C3H10Cd2N2Se2 (Cmc21): theory against experiment

Volume: calculated: r²SCAN+rVV10 12.52 Å³/atom | experiment: 12.65 Å³/atom (diffraction)